Simulation summary

perovskite strontium germanate
functional: DFT-HSE06
volume: 10.9 Å³ per atom
expt.: SrGeO3 (C2/c): volume = 15.91 Å³/atom (293 K, diffraction)

aluminum antimonide
functional: B3LYP
volume: 30.4 Å³ per atom
expt.: volume = 28.86 Å³/atom (diffraction)